DFT results

Q: What does DFT (PBEsol) give for Sc2YInO6 (scandium yttrium indium oxide) (R3)?
A: The lattice parameter a is 5.482 Å and the unit-cell edge length c is 14.38 Å.

Task: estimate the r²SCAN+rVV10 result for P at the S position in NbWS2Te2 (P-6m2) (doped with 25% phosphorus).
Answer: lattice parameter a 3.363 Å, unit-cell edge length c 13.40 Å, average distance from the dopant site to its 3 nearest neighbors 2.437 Å and change in average atomic volume -0.601 %

Task: estimate the DFT (PBE) result for HfTi2GeO8 (P2/m).
Answer: lattice parameter a 4.643 Å, cell parameter along the b axis 3.034 Å and unit-cell edge length c 9.321 Å

Q: What does DFT (PBE) give for Bi substituting for S in ZnS (P3m1) (1 in 18)?
A: The lattice parameter a is 3.872 Å, the unit-cell edge length c is 6.402 Å, the average distance from the dopant site to its 4 nearest neighbors is 2.638 Å and the change in average atomic volume is 2.850 %.

Task: estimate the r2SCAN meta-GGA result for Ta at the Cr position in Rb3Cr2Cl9 (rubidium chromium chloride) (P63/mmc) (1 out of 4).
Answer: lattice parameter a 7.059 Å, unit-cell edge length c 17.97 Å, average distance from the dopant site to its 6 nearest neighbors 2.441 Å and change in average atomic volume 2.050 %

Task: estimate the PBE+D3(BJ) result for WMo2ReSe8 (Pmm2).
Answer: lattice parameter a 3.256 Å, cell parameter along the b axis 12.76 Å, unit-cell edge length c 5.677 Å, mass density 8.401 g cm⁻³, average nearest-neighbor distance 2.522 Å and average bond length from Mo to its 6 closest atoms 2.538 Å

Task: estimate the DFT (PBEsol) result for Ti2NbN3 (titanium niobium nitride) (Immm).
Answer: lattice parameter a 3.007 Å, cell parameter along the b axis 4.270 Å, unit-cell edge length c 9.077 Å, mass density 6.574 g cm⁻³, average nearest-neighbor distance 2.106 Å and shortest interatomic distance 2.095 Å

In experiments on BaZrO3 (Pm-3m), a = 4.193 Å (cubic perovskite) and the density is 6.26 g/cm³ (cubic, theoretical (X-ray) density).
Q: What does DFT (PBE) give for cubic perovskite BaZrO3?
A: The lattice parameter a is 4.228 Å, the mass density is 6.075 g cm⁻³, the average nearest-neighbor distance is 2.289 Å and the average bond length from Ba to its 12 closest atoms is 2.990 Å.

Experiment gives ZrPdSn (F-43m) a = 6.321 Å (diffraction).
Task: estimate the r2SCAN meta-GGA result for ZrPdSn (F-43m).
Answer: lattice parameter a 6.357 Å

Q: What does DFT (PBEsol) give for N at the O position (4-fold site) in CsGaRe2O6 (cesium gallium rhenium oxide) (P4/mmm) (doped with 16.7% nitrogen)?
A: The lattice parameter a is 5.931 Å, the unit-cell edge length c is 3.796 Å, the average distance from the dopant site to its 2 nearest neighbors is 1.898 Å and the change in average atomic volume is 0.181 %.

Task: estimate the DFT (PBEsol) result for P substituting for O in Cr2O3 (R-3c) (1 in 24).
Answer: lattice parameter a 4.890 Å, unit-cell edge length c 13.85 Å, average distance from the dopant site to its 4 nearest neighbors 2.170 Å and change in average atomic volume 2.497 %

Task: estimate the DFT (PBEsol) result for Ga2AlAs3 (Cm).
Answer: lattice parameter a 6.942 Å, cell parameter along the b axis 12.03 Å and unit-cell edge length c 4.014 Å

Q: What does r2SCAN meta-GGA give for Sn substituting for In in InGaN2 (P3m1) (1 in 9)?
A: The lattice parameter a is 3.369 Å, the unit-cell edge length c is 5.522 Å, the average distance from the dopant site to its 4 nearest neighbors is 2.069 Å and the change in average atomic volume is 0.489 %.

Q: What does DFT (PBEsol) give for Al at the Sn position (next to 5 S and 1 Se) in Sn2S3Se (Imm2) (doped with 25% aluminum)?
A: The lattice parameter a is 6.978 Å, the cell parameter along the b axis is 7.546 Å, the unit-cell edge length c is 10.28 Å, the average distance from the dopant site to its 6 nearest neighbors is 2.453 Å and the change in average atomic volume is -5.551 %.

Q: What does DFT (PBEsol) give for Cd2ZnTe3 (I-4m2)?
A: The lattice parameter a is 4.467 Å, the unit-cell edge length c is 19.09 Å, the mass density is 5.868 g cm⁻³, the average nearest-neighbor distance is 2.720 Å and the shortest interatomic distance is 2.653 Å.

Q: What does DFT (PBEsol) give for As at the Si position (next to 3 Mn and 6 Sc) in ScMnSi (scandium manganese silicide) (P-62m) (doped with 11.1% arsenic)?
A: The lattice parameter a is 6.452 Å, the unit-cell edge length c is 3.778 Å, the average distance from the dopant site to its 9 nearest neighbors is 2.671 Å and the change in average atomic volume is 0.193 %.

Task: estimate the PBE+D3(BJ) result for Cl substituting for Se (next to 3 Ga) in In3GaSe2S2 (P3m1) (under -3% of biaxial strain in the (0001) plane, 12.5% Cl).
Answer: lattice parameter a 3.770 Å, unit-cell edge length c 16.59 Å, average distance from the dopant site to its 3 nearest neighbors 2.589 Å and change in average atomic volume 0.324 %

Q: What does r2SCAN meta-GGA give for C at the N position in wurtzite InN (P63mc) (doped with 5.56% carbon)?
A: The lattice parameter a is 3.550 Å, the unit-cell edge length c is 5.758 Å, the average distance from the dopant site to its 4 nearest neighbors is 2.178 Å and the change in average atomic volume is 0.479 %.

Task: estimate the DFT (PBEsol) result for CeLaRu4 intermetallic (F-43m).
Answer: lattice parameter a 7.525 Å

Experimentally, Hf2Au (I4/mmm) has a = 3.231, c = 11.606 Å (X-ray powder diffraction).
Q: What does DFT (PBEsol) give for Hf2Au intermetallic (I4/mmm)?
A: The lattice parameter a is 3.208 Å, the unit-cell edge length c is 11.54 Å, the mass density is 15.49 g cm⁻³, the average nearest-neighbor distance is 2.938 Å and the shortest interatomic distance is 2.938 Å.

Task: estimate the DFT (PBE) result for Nb2WCN2 (P3m1).
Answer: lattice parameter a 2.949 Å and unit-cell edge length c 8.640 Å

In the lab, SiO2 (P42/mnm) shows a = 4.18 Å (stishovite, 296 K, X-ray diffraction).
Task: estimate the DFT (PBEsol) result for stishovite (SiO2).
Answer: lattice parameter a 4.185 Å and unit-cell edge length c 2.673 Å

In the lab, ZrN (Fm-3m) shows a density of 7.4 g/cm³.
Task: estimate the DFT (PBEsol) result for ZrN (zirconium nitride) (Immm).
Answer: lattice parameter a 3.220 Å, cell parameter along the b axis 3.222 Å, unit-cell edge length c 4.553 Å, mass density 7.400 g cm⁻³, average nearest-neighbor distance 2.277 Å and average bond length from Zr to its 6 closest atoms 2.277 Å

Task: estimate the DFT (PBEsol) result for ZnSiAsSb (R3m).
Answer: lattice parameter a 4.099 Å, unit-cell edge length c 20.04 Å, mass density 4.956 g cm⁻³, average nearest-neighbor distance 2.423 Å and shortest interatomic distance 2.324 Å